Computed values

According to HSE06 hybrid DFT, ZrGeO4 (I41/a) has a calculated minimum direct band gap of 5.98 eV, a calculated E$_g$^SOC of 5.82 eV, a calculated density of 6.07 g cm⁻³ and a formation energy with respect to competing phases of -15 meV/atom.
According to HSE06 hybrid DFT, SbO$_5$P (C2/c) has a calculated minimum direct band gap of 4.90 eV and a calculated E$_g$^SOC of 4.90 eV.
According to HSE06 hybrid DFT, AgCuCdSiSe4 (Pc) has a calculated minimum direct band gap of 1.46 eV and a calculated E$_g$^SOC of 1.43 eV.
According to HSE06 hybrid DFT, BaSiF$_6$ (F$\bar{4}$3m) has a calculated minimum direct band gap of 10.10 eV and a calculated E$_g$^SOC of 10.09 eV.
According to HSE06 hybrid DFT, TiPbO$_3$ (Amm2) has a calculated minimum direct band gap of 3.55 eV.
At the HSE06 hybrid DFT level, Zn2TeI3 (P21/c) shows a calculated minimum direct band gap of 2.82 eV.
According to HSEsol, Ag$_3$SbS$_4$ (Pmn2$_1$) has a calculated minimum direct band gap of 1.17 eV, a calculated density of 5.07 g cm⁻³ and a formation energy with respect to competing phases of -7 meV/atom.
At the HSE06 hybrid DFT level, Rb2MoO4 (C2/m) shows a calculated minimum direct band gap of 6.11 eV and a calculated E$_g$^SOC of 6.00 eV.
According to HSE06 hybrid DFT, Al$_3$LaSrO$_7$ (Cmm2) has a calculated minimum direct band gap of 6.29 eV.
According to HSE06 hybrid DFT, Al$_2$Sr$_3$O$_6$ (R$\bar{3}$c) has a calculated minimum direct band gap of 5.07 eV. When Al2Sr3O6 (Pa-3) is measured, the band gap is 6.3 eV.
According to HSE06 hybrid DFT, chalcopyrite AlAgS$_2$ has a calculated minimum direct band gap of 3.21 eV and a calculated E$_g$^SOC of 3.20 eV. Experiment gives it a band gap of 3.13 eV (chalcopyrite) and a band gap of 3.13 eV (single crystal, room-temperature gap).
According to HSE06 hybrid DFT, In$_4$CdP$_4$S (R3m) has a calculated minimum direct band gap of 1.30 eV.